LuY₂LaO₆ (Cm), under biaxial strain of +1.5% in the (100) plane by MACE-MPA-0 (machine-learned potential) => volume 15 Å³ per atom
Hf₂ScLiO₆ (Pmm2) by MACE-MPA-0 (machine-learned potential) => volume 14 Å³ per atom
V2H (C2/m) by SevenNet-l3i5 (machine-learned potential) => volume 10 Å³ per atom
anatase TiO₂ (I4₁/amd) by vdW-DF-C09 => volume 11 Å³ per atom [observed: volume 11.36 Å³/atom (diffraction)]
B1 InN by PBE => volume 13 Å³ per atom [observed: InN (P63mc): volume 15.39 Å³/atom (diffraction)]
Ni₄TbAs₂ (P4₂/mnm) by PBE => volume 14 Å³ per atom
SnSi₃Ge₄ (Amm2), at 1 GPa by PBE => volume 24 Å³ per atom
TiSi (Cmmm), +0.75% biaxial strain in the (001) plane by PBEsol => volume 14 Å³ per atom